DFT results

Formula  Symmetry  Case  Theory  Remark  Result  experiment
Hg2Zn3Se2Te3  R3m  (11-20) surface, 8.6 Å film  r²SCAN+SOC  doubtful: it includes the strain energy of another functional's geometry  surface energy 0.25 J/m2  -
AgCu15Al4  P4/mmm  -  DFT (r2SCAN)  -  energy of formation -0.13 eV/atom  -
HgGeS  P3m1  (112̄0)-oriented surface, 5.3 Å thin film  r²SCAN+SOC  -  calculated band gap 1.26 eV  -
Ag₆P₂Te₇S  Pm  -  DFT (PBEsol)  -  energy of formation 0.06 eV/atom  -
Mg₄AuZn₃  R3̄m  (101̄0)-oriented surface, 6.6 Å thin film  DFT (r2SCAN)  -  surface energy 0.96 J/m2  -
Pd₄Ni₂Ge₂Si  Amm2  -  PET-OMat-S (machine-learned potential)  -  shear modulus (Hill average) 51.50 GPa; Young's modulus (Hill average) 139.8 GPa; Poisson's ratio (Hill average) 0.357; longitudinal speed of sound in a polycrystal 4.948 km/s; transverse speed of sound in a polycrystal 2.333 km/s; elastic Debye temperature 324.6 K  -
TaMo2CN2  P-6m2  -  SevenNet-0 (machine-learned potential)  -  volume 10.6 Å³/atom  -
MgLa₃Bi₅  P6₃/mcm  Cd_Bi (8-fold site), 1 out of 20  r²SCAN+rVV10  -  density of states within about 0.4 eV of the Fermi level 0.514 states/eV per atom  -
HgS  Pnma  -  PET-OMat-S+D3(BJ) (machine-learned potential)  -  volume 24.4 Å³/atom  HgS (F-43m): volume = 25.05 Å³/atom (diffraction)
Cu₂MnGaSe₄  I4̄2m  neutral Cu_Mn, 32-atom supercell, referenced to the pure elements  DFT (r2SCAN)  doubtful: it includes the strain energy of another functional's geometry  defect formation energy 1.43 eV  -
Bi2AsTe  R-3m  (10-10) surface, 3.9 Å film  DFT (r2SCAN)  doubtful  density of states within about 0.2 eV of the Fermi level 0.432 states/eV per atom  -
MoAl₅  P6₃22  Mn_Mo, 1 out of 6  MACE-MPA-0 (machine-learned potential)  -  substitution energy 0.84 eV  -